Simulation summary

## Ti6AgAu (space group P4/mmm), no spin
DFT (r2SCAN) results
elastic shear modulus: 10 GPa
Young's modulus of elasticity: 30 GPa

## RbCrF4 (space group P4/mmm)
r2SCAN+rVV10 results
density: 3.86 g cm⁻³
energy relative to the most stable decomposition products: 19 meV/atom
E_coh: 4.51 eV atom⁻¹

## rhombohedral AlCmO3 (space group No. 167), compare: elements
DFT (LDA) results
theoretical Kohn–Sham gap in the local-density approximation (LDA): 2.50 eV

## tetragonal HfCoInAl4 (space group No. 123)
DFT (r2SCAN) results
E_f: -0.34 eV atom⁻¹

## Nb5Si4 (space group Cmce)
DFT (r2SCAN) results
density: 6.56 g cm⁻³
energy relative to the most stable decomposition products: 99 meV/atom
E_coh: 6.24 eV atom⁻¹
density of states at the Fermi level: 0.67 per eV per atom

## monoclinic lithium metagermanate (space group No. 12)
hybrid DFT (HSE06) results
theoretical bandgap energy: 6.42 eV
lab value: Li2GeO3 (Cmc21): optical gap = 6.0 eV

## tetragonal HgAl2Te4 (space group No. 82)
DFT (r2SCAN) results
total magnetic moment per atom: 0.00 Bohr magnetons per atom

## La5SbSe4 (space group I4/mmm)
DFT-PBE results
average volume per atom: 29.9 Å3/atom

## tetragonal uranium oxyselenide (space group No. 129)
r2SCAN+rVV10 results
E_f: -2.71 eV atom⁻¹

## tetragonal KMn5O10 (space group No. 87)
r2SCAN+U results
average volume per atom: 10.9 Å3/atom

## trigonal Cd3U2Cl12 (space group No. 147)
r2SCAN+rVV10 results
remark: the magnetic order is undecided
maximum magnetic moment on an individual atom: 2.68 Bohr magnetons
magnetization: 0.00 T
lowest energy among non-FM spin configurations, referenced to FM: 0.0 meV per magnetic atom

## rhombohedral barium nitride hydride (space group No. 166)
r2SCANh results
theoretical smallest direct gap: 2.21 eV
density: 5.01 g cm⁻³
energy relative to the most stable decomposition products: 10 meV/atom

## monoclinic SrUTi2O6 (space group No. 5)
DFT (r2SCAN) results
theoretical bandgap energy: 0.00 eV

## monoclinic CsCr3OS4 (space group No. 12)
DFT (r2SCAN) results
maximum magnetic moment on an individual atom: 2.41 Bohr magnetons
magnetization: 0.00 T
lowest energy among non-FM spin configurations, referenced to FM: -137.2 meV per magnetic atom

## NaSiH2 (space group P-3m1)
DFT (r2SCAN) results
total magnetic moment per atom: 0.00 Bohr magnetons per atom

## Tl2NiCoCl6 (space group P2/m)
r2SCAN+U+rVV10 results
maximum magnetic moment on an individual atom: 2.65 Bohr magnetons
magnetization: 0.00 T
lowest energy among non-FM spin configurations, referenced to FM: -8 meV per magnetic atom

## rhombohedral CsYS2 (space group No. 166)
DFT (r2SCAN) results
E_f: -2.14 eV atom⁻¹

## monoclinic CsFeSnS4 (space group No. 8)
r2SCAN+rVV10 results
E_f: -0.72 eV atom⁻¹

## hexagonal nickel monoboride (space group No. 194)
DFT-PBE results
density: 6.72 g cm⁻³
energy relative to the most stable decomposition products: 138 meV/atom
E_coh: 5.61 eV atom⁻¹
density of states at the Fermi level: 0.50 per eV per atom
lab value: NiB (CrB type, Cmcm): density = 7.13 g/cm³

## orthorhombic RbPd2Tl (space group No. 65)
DFT (r2SCAN) results
total magnetic moment per atom: 0.00 Bohr magnetons per atom

## Li4Rh9Zn3Ga2 (space group P-3m1)
DFT (r2SCAN) results
E_f: -0.38 eV atom⁻¹

## tetragonal Ti2W5Ru (space group No. 123)
DFT (r2SCAN) results
bulk modulus B: 262 GPa

## cubic CsK2P (space group No. 225)
AFQMC on cohesion (with the RPA's size correction) results
cohesive energy from auxiliary-field quantum Monte Carlo: 1.78 eV atom⁻¹
correlation fraction of the cohesive energy (E_coh^corr/E_coh): 66 %

## trigonal NaVWO6 (space group No. 147)
DFT (r2SCAN) results
energy relative to the most stable decomposition products: 38 meV/atom